{"compound": "TiNb2N3", "space_group": "#15", "method": "r²SCAN", "enthalpy of formation [eV/atom]": -1.41}
{"compound": "CoCuAl2", "space_group": "#123", "method": "GGA-PBE", "electronic DOS in a window of about ±0.2 eV centered on the Fermi energy [states/eV per atom]": 0.375, "average Fermi velocity [10⁵ m/s]": 5.691, "spin polarization around the Fermi energy [%]": 1.69, "max. atomic spin moment ms [μ_B]": 0.506}
{"compound": "HfTa2MoC4", "space_group": "#160", "method": "r²SCAN", "V/N [Å^3/atom]": 11.2}
{"compound": "CdSe", "space_group": "Fm-3m", "method": "GGA-PBE", "V/N [Å^3/atom]": 23.5, "experiment": "CdSe (P63mc): volume = 28.05 Å³/atom (diffraction)"}
{"compound": "ordered GaP0.4As0.6", "space_group": "#160", "system": "-1.5% biaxial strain in the (0001) plane", "method": "GGA-PBEsol", "(0001) out-of-plane strain [%]": 0.702}
{"compound": "RuCo2NiSi8", "space_group": "#47", "system": "-0.75% biaxial strain in the (001) plane", "method": "GFN1-xTB (tight binding)", "strain energy [meV per atom]": 1.041, "average in-plane stress (tensile positive) [GPa]": -1.540}
{"compound": "MnFe2Ni9", "space_group": "#164", "system": "+1.5% uniaxial strain along [1-100], other dimensions held", "method": "MEAM (force field)", "strain energy [meV per atom]": 2.294, "σ_uniaxial (tensile > 0) [GPa]": 4.267}
{"compound": "ZrNiSi2", "space_group": "#31", "system": "-1% biaxial strain in the (010) plane", "method": "GGA-PBE", "V/N [Å^3/atom]": 14.4}
{"compound": "AlB2-type ScB2", "space_group": "P6/mmm", "system": "+2% uniaxial strain along [11-20]", "method": "RPBE", "V/N [Å^3/atom]": 10.3, "experiment": "unstrained ScB2 (P6/mmm): volume = 10.08 Å³/atom (diffraction)"}
{"compound": "Ga3Sb2As", "space_group": "#44", "method": "GGA-PBEsol", "bulk modulus K [GPa]": 56}
{"compound": "GaAlO3", "space_group": "#8", "system": "+1.5% biaxial strain in the (001) plane", "method": "GGA-PBEsol", "lattice parameter a [Å]": 12.25, "unit-cell parameter b [Å]": 3.026, "lattice parameter c [Å]": 5.677, "density [g/cm³]": 4.709, "average nearest-neighbor distance [Å]": 1.833, "shortest center-to-vertex distance in the O coordination polyhedron [Å]": 1.776}
{"compound": "ordered GaTe0.5Se0.5", "space_group": "#156", "system": "-0.8% biaxial strain in the (0001) plane", "method": "MACE-MPA-0+D3(BJ) (machine-learned potential)", "V/N [Å^3/atom]": 26.6}
{"compound": "LiRuPb2", "space_group": "#225", "method": "PBEsol+SOC", "electronic DOS in a window of about ±0.2 eV centered on the Fermi energy [states/eV per atom]": 0.484, "average Fermi velocity [10⁵ m/s]": 4.534}
{"compound": "ScIn2N3", "space_group": "#36", "system": "-0.5% uniaxial strain along [001]", "method": "GGA-PBE", "calculated Eg (direct) [eV]": 1.658}
{"compound": "Hf2ZrO6", "space_group": "P-3m1", "method": "GGA-PBEsol", "electron effective mass m* [mₑ]": 0.94}
{"compound": "Pt10Zn3Sn3", "space_group": "#38", "method": "SevenNet-0 (machine-learned potential)", "lowest zone-center optical phonon frequency (negative if imaginary) [cm⁻¹]": -25.63}
{"compound": "ordered Si0.5Ge0.5", "space_group": "#8", "system": "+2% biaxial strain in the (001) plane", "method": "GGA-PBE", "strain energy [meV per atom]": 9.294, "average in-plane stress (tensile positive) [GPa]": 3.281}
{"compound": "YAgOS", "space_group": "P3m1", "method": "GGA-PBEsol", "V/N [Å^3/atom]": 21.8}
{"compound": "ordered MgS0.5Se0.5", "space_group": "#156", "method": "GGA-PBE", "lowest zone-center optical phonon frequency (negative if imaginary) [cm⁻¹]": 73.84, "average electronic part of the relative permittivity": 4.338}
{"compound": "rock salt InN", "space_group": "#225", "system": "-2.25% biaxial strain in the (001) plane", "method": "LDA", "V/N [Å^3/atom]": 12.0, "experiment": "unstrained InN (P63mc): volume = 15.39 Å³/atom (diffraction)"}
{"compound": "Ti2IrNiSi2", "space_group": "P21/m", "system": "-1.5% uniaxial strain along [001]", "method": "GGA-PBE", "longest Si bond length in the first coordination shell [Å]": 2.701, "⟨ε⊥⟩ [%]": 0.511}
{"compound": "SrSc2ZrO6", "space_group": "P21/c", "method": "MACE-MPA-0 (machine-learned potential)", "arithmetic mean of the Voigt and Reuss shear moduli [GPa]": 39.30, "aggregate Young's modulus Y (VRH) [GPa]": 102.7}
{"compound": "CuAlNBr", "space_group": "R3m", "method": "rev-vdW-DF2", "V/N [Å^3/atom]": 17.0}
{"compound": "Ti2HgN2", "space_group": "#99", "method": "GGA-PBEsol", "lattice parameter a [Å]": 3.881, "lattice parameter c [Å]": 5.300, "density [g/cm³]": 6.745, "average nearest-neighbor distance [Å]": 2.053, "shortest center-to-vertex distance in the Hg coordination polyhedron [Å]": 2.307, "longest Hg bond length in the first coordination shell [Å]": 2.307}